Ga2TaSbO8 [Cmmm] | HSE | cell volume per atom 10.8 Å³ per atom
CdPb3Se2Te2 [R3m] | SevenNet-0 (machine-learned potential) | cell volume per atom 30.9 Å³ per atom
Fe2Co3Cu3 [P-4m2], uniaxially strained by +1% along [110] | GGA-PBEsol | cell volume per atom 11.0 Å³ per atom
Nb4TiC3 [P63/mmc] | MACE-MPA-0 (machine-learned potential) | cell volume per atom 13.3 Å³ per atom
MnN2Se2 [P-3m1], (0001) biaxial strain, ε = -3% | rev-vdW-DF2 | cell volume per atom 19.6 Å³ per atom
Ba2SrTi3O9 [Amm2], (010) biaxial strain, ε = -3% | MACE-MPA-0 (machine-learned potential) | cell volume per atom 12.5 Å³ per atom
LuAsO4 [P4/nbm] | GGA-PBEsol | cell volume per atom 11.1 Å³ per atom [experimental value: LuAsO4 (I41/amd): volume = 12.53 Å³/atom (diffraction)]
Hf3Ta3Si4 [Amm2], -1% uniaxial strain along [100] | r²SCAN | cell volume per atom 16.6 Å³ per atom
Sr2TaNO3 [Immm], at 4 GPa | r²SCAN | cell volume per atom 14.4 Å³ per atom
Mg2PdO3 [Immm] | GGA-PBEsol | cell volume per atom 10.0 Å³ per atom
Pd8Li [I4/mmm] | HSE | cell volume per atom 14.6 Å³ per atom
Cu2TlAlSe4 [Fmm2] | GGA-PBEsol | cell volume per atom 23.2 Å³ per atom
TiNbRu2Co2 [Imm2], (010) biaxial strain, ε = +1.5% | MACE-MPA-0 (machine-learned potential) | cell volume per atom 14.2 Å³ per atom
ZrNbSiGe [Pmmm] | r²SCAN | cell volume per atom 17.5 Å³ per atom
AlPS2Se2 [P1] | GGA-PBEsol | cell volume per atom 23.8 Å³ per atom
ordered CdSe0.125Te0.875 [Fmm2] | r²SCAN | cell volume per atom 34.4 Å³ per atom
AgCuS2 [P21/c] | r²SCAN | cell volume per atom 18.0 Å³ per atom
Nb6MnMg [Pm-3], uniaxially strained by -0.8% along [111] | OFR2 | cell volume per atom 16.8 Å³ per atom
Zr4RuAlC2 [P-6m2] | PET-MAD-S 1.6 (machine-learned potential) | cell volume per atom 16.5 Å³ per atom
Ni2In3 [P-3m1], +2.4% uniaxial strain along [0001] | CHGNet 0.3.0 (machine-learned potential) | cell volume per atom 18.2 Å³ per atom [experimental value: unstrained Ni2In3 (P-3m1): volume = 17.65 Å³/atom (diffraction)]
Mo4Pt5Pd [P4/mmm] | r2SCAN+SOC | cell volume per atom 15.1 Å³ per atom
GeSb2Se2Te2 [R-3m], at p = 0.5 GPa | MACE-MPA-0 (machine-learned potential) | cell volume per atom 27.0 Å³ per atom
CaCu2Te2 [P-3m1] | HSE | cell volume per atom 24.3 Å³ per atom
Sc6S2OSe6 [Imm2], (001) biaxial strain, ε = -1.2% | GGA-PBEsol | cell volume per atom 29.3 Å³ per atom
Pt3PdIn2 [P4/mmm] | DFT-LDA | cell volume per atom 16.2 Å³ per atom
Ti2AsPSe8 [C2/m], (001) biaxial strain, ε = -2.4% | r2SCAN+D3(BJ) | cell volume per atom 21.5 Å³ per atom
W5MoN6 [P3m1], +2% biaxial strain in the (0001) plane | BEEF-vdW | cell volume per atom 12.2 Å³ per atom
MgTiN2 [P3m1] | r²SCAN | cell volume per atom 10.9 Å³ per atom
C8H28F6N2O4V2 [P-1], at p = 2 GPa | rVV10 | cell volume per atom 8.0 Å³ per atom
MoSi4C5 [R3m], (0001) biaxial strain, ε = +1% | r²SCAN | cell volume per atom 11.0 Å³ per atom
TaNb2Si2 [P4/mbm], (110) biaxial strain, ε = +1.6% | GGA-PBEsol | cell volume per atom 15.8 Å³ per atom
C4H4TlI3N2 [P-1] | PET-OMat-S+D3(BJ) (machine-learned potential) | cell volume per atom 20.6 Å³ per atom